{"formula": "ordered GaP0.5Sb0.5", "sg": "#160", "case": "neutral vacancy on the Ga sublattice (next to 1 P and 3 Sb), 32 atoms per supercell, pure elements as reference", "xc": "DFT (LDA)", "remark": "doubtful: it includes the strain energy of another functional's geometry", "formation enthalpy [eV]": 1.63}
{"formula": "Cd1 Mg2 O3", "sg": "#164", "case": "P substituting for O (next to 3 Cd and 3 Mg), 1/12 substitution", "xc": "DFT-PBE", "substitutional energy [eV]": 6.14}
{"formula": "wurtzite MgO", "sg": "P63mc", "case": "neutral Mg vacancy, 36-atom cell, Mg-rich", "xc": "DFT-PBE", "formation enthalpy [eV]": 8.51}
{"formula": "ordered Sb2S0.5SeTe1.5", "case": "neutral vacancy on the Se sublattice (3-fold site) in a sheet, 20-atom simulation cell", "xc": "DFT (LDA)", "remark": "doubtful", "valence band maximum below the vacuum level [eV]": 4.55}
{"formula": "C1 N1 Nb2", "sg": "#164", "xc": "LDA (VWN)", "mean density of states in a window of roughly ±0.2 eV centred on EF [states/eV per atom]": 0.423, "avg. Fermi velocity vF [10⁵ m/s]": 4.577}
{"formula": "Mo2 Ta1 W5", "sg": "#6", "case": "neutral vacancy on the W sublattice (next to 2 Mo, 2 Ta and 4 W), 32 atoms per supercell, pure elements as reference", "xc": "DFT-r2SCAN", "formation enthalpy [eV]": 4.14}
{"formula": "Pt5S5Se3Te2", "sg": "Cm", "xc": "PBE+D3(BJ)", "mean density of states in a window of roughly ±0.4 eV centred on EF [states/eV per atom]": 0.248}
{"formula": "ordered Hf0.5Zr0.5C", "sg": "#166", "case": "+1% biaxial strain in the (0001) plane ({111} of the parent cubic lattice)", "xc": "DFT-r2SCAN", "mean density of states in a window of roughly ±0.4 eV centred on EF [states/eV per atom]": 0.134}
{"formula": "rock-salt YN", "sg": "#225", "case": "(001) surface plane, slab thickness = 12.1 Å", "xc": "RPBE", "E_vac − E_CBM [eV]": 2.78}
{"formula": "Mo1 Ni1", "sg": "#123", "case": "(110) surface plane, slab thickness = 5.5 Å", "xc": "DFT-PBE", "mean density of states in a window of roughly ±0.2 eV centred on EF [states/eV per atom]": 1.232}
{"formula": "In2SeS", "sg": "R3m", "case": "sheet, 1 layer", "xc": "DFT-r2SCAN", "remark": "doubtful", "valence band maximum below the vacuum level [eV]": 6.41}
{"formula": "TiAl2", "sg": "Cmmm", "case": "neutral Ti vacancy, 36-atom cell", "xc": "DFT-PBE", "average outward displacement of the defect's nearest neighbors [angstrom]": -0.034, "maximum host-atom displacement Δr_max [angstrom]": 0.119}
{"formula": "3C-GaP", "xc": "DFT-PBE", "longitudinal acoustic velocity (polycrystalline average) [km/s]": 6.057, "isotropic aggregate VS [km/s]": 3.600, "Debye characteristic temperature from elastic data [K]": 431.3, "observed": "longitudinal speed of sound 6.32 km/s (298 K), transverse speed of sound 3.75 km/s, Debye temperature 468 K (zincblende)"}
{"formula": "Al1 B6 Mg2", "sg": "#65", "xc": "PET-OMAD-S (machine-learned potential)", "atomic volume [Å^3/atom]": 9.1}
{"formula": "C1 Mo1 N1 Ti1", "sg": "#156", "case": "neutral vacancy on the N sublattice (next to 6 Mo), 32 atoms per supercell, pure elements as reference", "xc": "PET-OMat-S (machine-learned potential)", "formation enthalpy [eV]": 2.31}
{"formula": "ordered ZnS0.5Se0.5", "sg": "#156", "case": "(11-20) surface plane, slab thickness = 4.0 Å", "xc": "HSE06+D3(BJ)-ATM", "theoretical minimum direct band gap [eV]": 3.796}
{"formula": "zinc-blende AlAs", "sg": "#216", "case": "(110) surface plane, slab thickness = 6.1 Å", "xc": "DFT-r2SCAN", "remark": "doubtful: it includes the strain energy of another functional's geometry", "surface formation energy [J/m^2]": 0.92}
{"formula": "R8 Ge", "case": "(11-20) surface plane, hydrogen-terminated film, 12.5 Å thick", "xc": "DFT-r2SCAN", "E_vac − E_CBM [eV]": 4.04}
{"formula": "Ba1 Si1", "sg": "#63", "xc": "r²SCAN+D3(BJ)", "remark": "doubtful", "avg. Fermi velocity vF [10⁵ m/s]": 2.762}
{"formula": "As1 Ni1 Se1", "sg": "#198", "case": "(001) surface plane, slab thickness = 5.9 Å", "xc": "DFT-PBE", "mean density of states in a window of roughly ±0.2 eV centred on EF [states/eV per atom]": 0.814}
{"formula": "ordered Hf0.5Zr0.5N", "sg": "#123", "xc": "DFT-PBE", "remark": "doubtful: it includes the strain energy of another functional's geometry", "formation enthalpy [eV/atom]": -1.78}
{"formula": "Pb1 S2 Sn1", "sg": "#12", "case": "(100) surface plane, slab thickness = 14.4 Å", "xc": "DFT-PBEsol", "work function [eV]": 4.05, "observed": "Sn0.5Pb0.5S (alloy, orthorhombic layered (SnS type), Pnma): work function 4.2 eV (film, (100) face, UPS)"}
{"formula": "La2AgCuSi2", "sg": "P-6m2", "xc": "DFT-PBEsol", "a [angstrom]": 4.241, "cell parameter along the c axis [angstrom]": 8.411, "crystallographic density Dx [g/cm3]": 6.407, "average distance from each atom to its closest neighbor [angstrom]": 2.692, "shortest interatomic distance d_min [angstrom]": 2.448}
{"formula": "N2 O1 Si1 Ti1", "sg": "#9", "case": "(010) surface plane, slab thickness = 11.6 Å", "xc": "DFT-PBEsol", "valence band maximum below the vacuum level [eV]": 5.21}
{"formula": "ordered Na0.5Li0.5CrF4", "sg": "#71", "case": "Pb substituting for Cr, 1/6 substitution", "xc": "DFT-HSE06", "theoretical max. energy gap near EF [eV]": 3.344, "theoretical E_gap (HOMO-LUMO) [eV]": 0.834, "M_tot per cell [μB]": 14, "maximum local spin moment [μB]": 2.412}
{"formula": "Ta", "sg": "Im-3m", "xc": "DFT-r2SCAN", "mean density of states in a window of roughly ±0.4 eV centred on EF [states/eV per atom]": 1.213}
{"formula": "theta-TaN", "sg": "#187", "xc": "DFT-r2SCAN", "a [angstrom]": 2.936, "cell parameter along the c axis [angstrom]": 2.885, "observed": "a = 2.934, c = 2.883 Å (powder XRD refinement)"}
{"formula": "As3 Cs8 I4 Mg4 Sb1", "sg": "#1", "xc": "PET-OMAD-S (machine-learned potential)", "formation enthalpy [eV/atom]": -0.86}
{"formula": "GeSiCSn", "sg": "R3m", "case": "neutral Sn vacancy, 28-atom cell", "xc": "TPSS", "mean density of states in a window of roughly ±0.4 eV centred on EF [states/eV per atom]": 0.246}
{"formula": "NbWTe4", "sg": "P-6m2", "case": "neutral Nb-on-W antisite, 24-atom cell", "xc": "rev-vdW-DF2", "average outward displacement of the defect's nearest neighbors [angstrom]": 0.036, "maximum host-atom displacement Δr_max [angstrom]": 0.042}
{"formula": "ordered NbS0.5Se1.5", "sg": "#187", "case": "neutral vacancy on the Se sublattice (site 2 of 3), 36 atoms per supercell, pure elements as reference", "xc": "DFT-r2SCAN", "remark": "doubtful: it includes the strain energy of another functional's geometry", "formation enthalpy [eV]": 2.24}
{"formula": "PtNiGe", "sg": "Pmmn", "case": "(100) surface, 7.0 Å film", "xc": "PET-OMat-S (machine-learned potential)", "surface formation energy [J/m^2]": 1.13}